First-principles data

HfZrGe2O8 (space group C2), In substituting for Ge (site 1 of 2), 1 in 4 by r²SCAN → cell parameter a 7.013 Å, lattice constant b 10.54 Å, cell length c 4.963 Å, average distance from the dopant site to its 4 nearest neighbors 2.034 Å, per-atom volume change ΔV/V0 3.951 %
Hf3ZrN4 (space group Pm-3m) by PET-OMAD-S (machine-learned potential) → Hill shear modulus 154.4 GPa, VRH Young's modulus 387.4 GPa, frequency of the highest optical mode at Γ in the computed cell 531.9 cm-1, ΔE_mix vs. Fm3̄m HfN and Fm3̄m ZrN -0.517 meV per atom, Poisson's ratio (Hill) 0.255, longitudinal wave speed cL in a polycrystal 6.160 km s⁻¹
AlGa₇P₇Sb (space group Cm, #8) by SevenNet-0 (machine-learned potential) → V/N 21.7 Å³/atom
brookite (titanium dioxide), (010) slab, 4.6 Å film by PBE+U → CBM depth below vacuum 4.24 eV [lab value: TiO2 (phase not stated): electron affinity 4.2 eV (approximate, solar cell photoanode)]
tantalum disulfide (space group R3̄m, #166) by PBE+D3(BJ) → V/N 19.0 Å³/atom [lab value: TaS2 (Fmm2): volume 35.06 Å³/atom (diffraction)]
(100)-oriented MnP-type platinum monogermanide surface (space group Pnma, #62), 11.5 Å film by PBEsol → E_surf 1.55 J/m²
(100)-oriented orthorhombic zinc germanium nitride surface, 13.6 Å film by PBEsol → avg. NN distance rNN 1.861 Å, distance between the top and bottom atomic planes of the slab 12.07 Å, shortest interatomic distance 1.755 Å
Hf2Zr3N5 (space group C2/m), C substituting for N (next to 3 Hf and 3 Zr), 1 in 15 by PBE → cell parameter a 5.611 Å, lattice constant b 3.241 Å, cell length c 13.38 Å, average distance from the dopant site to its 6 nearest neighbors 2.268 Å, per-atom volume change ΔV/V0 0.532 %
CdHgZnTe₃ (space group P3m1, #156) by PBEsol → Hill shear modulus 16.28 GPa, VRH Young's modulus 43.52 GPa, second-order elastic constant C11 68.73 GPa, second-order elastic constant C12 33.11 GPa, second-order elastic constant C13 29.54 GPa, second-order elastic constant C33 76.72 GPa
(112̄0)-oriented alpha-sodium ferrite surface (space group R3̄m, #166), 7.6 Å film by PBE (remark: not the ground state) → workfunction 3.36 eV
(010)-oriented MgIn₂Sb surface (space group Cm, #8), 10.3 Å film by PBE+D3 (remark: doubtful: it includes the strain energy of another functional's geometry) → E_surf 0.55 J/m²
ZrTiSi2 (space group Pmn21), (010) surface, 20.1 Å film by LDA → N(E) within ~0.2 eV of EF 0.477 states/eV per atom
BiSb₃Se₂Te₄ (space group Cm, #8), two-dimensional (2D) nanosheet, 1 layer by PBE0@PBE → CBM depth below vacuum 3.87 eV
BiClF₂ (space group P4/mmm, #123) by PBEsol → V/N 27.3 Å³/atom
Na₂PdC₂ (space group P3̄m1, #164), neutral point defect V_C, 30-atom cell, from the pure elements by PBEsol (remark: doubtful) → E_form 3.45 eV
TiNb2MoSi8 (space group C222) by SCAN → N(E) within ~0.4 eV of EF 0.345 states/eV per atom
(0001)-oriented corundum-type rhodium(III) oxide surface, 7.0 Å film by r²SCAN (remark: doubtful: it includes the strain energy of another functional's geometry) → E_surf 1.58 J/m²
SrCaTi2O6 (space group I-42m), (100) surface, 8.1 Å film by PET-OMAD-S+D3(BJ) (machine-learned potential) → E_surf 1.55 J/m²
(100)-oriented AuCuIn₄ surface (space group I422, #97), 10.2 Å film by PET-MAD-S 1.6 (machine-learned potential) → E_surf 0.58 J/m²
ScZr₃N (space group Cmcm, #63) by PBE → computed E_gap 0.00 eV
(111)-oriented L12 FePd₃ surface (space group Pm3̄m, #221), 9.0 Å film by PBE → N(E) within ~0.2 eV of EF 0.886 states/eV per atom, spin polarisation of the electronic states near the Fermi level -52.20 %, maximum local spin moment 3.304 Bohr magnetons
In₆N₅P (space group P3m1, #156) by PET-OMat-S (machine-learned potential) → Hill shear modulus 42.22 GPa, VRH Young's modulus 111.4 GPa, second-order elastic constant C11 160.2 GPa, second-order elastic constant C12 76.64 GPa, second-order elastic constant C13 66.47 GPa, second-order elastic constant C33 183.4 GPa
(0001)-oriented LiHg₃ surface (space group P6₃/mmc, #194), 4.7 Å film by rev-vdW-DF2 → workfunction 4.11 eV
In₃GaSe₃S (space group Cm, #8), two-dimensional (2D) nanosheet, 1 layer by rev-vdW-DF2 → CBM depth below vacuum 4.75 eV
Sn3Si5 (space group P-43m), neutral Si vacancy (next to 4 Si), 32-atom cell, Sn-rich by PBEsol → E_form 3.43 eV
thorium (space group Fm3̄m, #225) by r2SCAN+rVV10 → V/N 31.7 Å³/atom [lab value: volume 32.86 Å³/atom (diffraction)]
(110)-oriented CuSn₄ surface (space group Ccce, #68), 5.5 Å film by PBEsol → workfunction 4.36 eV
HfZrSi2O8 (space group I-4m2) by RPBE → V/N 11.3 Å³/atom
geikielite (magnesium titanate) (space group R3̄, #148), (112̄0) slab, 10.2 Å film by r²SCAN → VBM depth below vacuum 7.15 eV
Mn₃Ge (space group Pm3̄m, #221) by revPBE → N(E) within ~0.2 eV of EF 1.065 states/eV per atom, average Fermi velocity 1.964 10⁵ m/s, spin polarisation of the electronic states near the Fermi level 58.42 %, maximum local spin moment 1.704 Bohr magnetons [lab value: Mn3Ge (P63/mmc): ordered moment 2.5 μB (for Mn, roughly, at 100 K, by neutron diffraction, on a powder)]
NbWTe4 (space group P-6m2), neutral Te vacancy (next to 3 Nb), 24-atom cell, from the pure elements by rev-vdW-DF2 → E_form 2.08 eV
pyrite-type gold diantimonide, point defect Zn_Au, 25% Zn by PBE+D3(BJ) → N(E) within ~0.4 eV of EF 0.389 states/eV per atom